Ni2Sb (Pnma) (compare: mixture) was studied in RPBE against the same mixture, where its energy in RPBE above the mixture of its competing phases equals 107 meV per atom.
As measured, ZrNBr (Pmmn) has a volume of 21.37 Å³/atom (diffraction). Within r²SCAN+rVV10, ZrNBr (Pmmn) is found to have a volume of 21 Å³ per atom.
Within r2SCAN, FeNiSi (Pnma, orthorhombic) (non-spin-polarized) is found to have a formation energy of -0.2 eV per atom.
BeCl$_5$Tb (C2/c, monoclinic) was studied in r²SCAN+rVV10, where its volume equals 27 Å³ per atom.
As measured, H2O2Zn (P212121) has a volume of 10.65 Å³/atom (5 K, diffraction). Within r2SCAN, wülfingite (H$_2$O$_2$Zn) is found to have a volume of 10 Å³ per atom.
The (001) facet of B$_2$BaIr$_2$ (I4/mmm, tetragonal) (another cut of the same face) was studied in r2SCAN, where its surface energy equals 1.1 J/m².
Within PBE, the (310) facet of BePt (Pm-3m, cubic) is found to have a work function of 4.7 eV.
Within r2SCAN, the (331) facet of AuBa$_2$Pt (Fm-3m, cubic) is found to have a surface energy of 0.6 J/m².
Within PBEsol, Zr3Si5 on Si, Sc first, 1/3 Ga in plane 1, doped to 3 × 10²⁰ cm⁻³ is found to have a work of separation of 2.80 J/m².
Within r2SCAN, the (221) facet of CuGa$_2$Rh (Cmme, orthorhombic) is found to have a surface energy of 1.4 J/m².
Within r²SCAN+rVV10, cubic K$_2$O$_3$Sn$_2$ is found to have a formation energy of -1.6 eV per atom.
Within r2SCAN, Ge in −4% strained Si(001) in the presence of H (Δμ = −0.145 eV) is found to have a surface energy of 0.422 J/m², a clearing potential of -1.02 eV, a distance to a phase boundary of 0.043 eV and a segregation energy of -0.0171 eV.
Within r²SCAN+rVV10, BBa$_2$Br$_2$Pd$_2$ (I4/mmm, tetragonal) is found to have a net magnetic moment of 0.0 μB per atom.
Within r²SCAN+rVV10, RbKCuP (P21/m) is found to have a volume of 27 Å³ per atom.
The (100) facet of antiperovskite InLu$_3$N was studied in PBE, where its surface energy equals 1.2 J/m².
The (001) surface of TbW2Si2C (P4/mmm) was studied in RPBE, where its adsorption energy of H by RPBE equals -0.38 eV, its adsorption energy of N by RPBE equals -0.70 eV and its adsorption energy of H less that of N by RPBE equals 0.32 eV.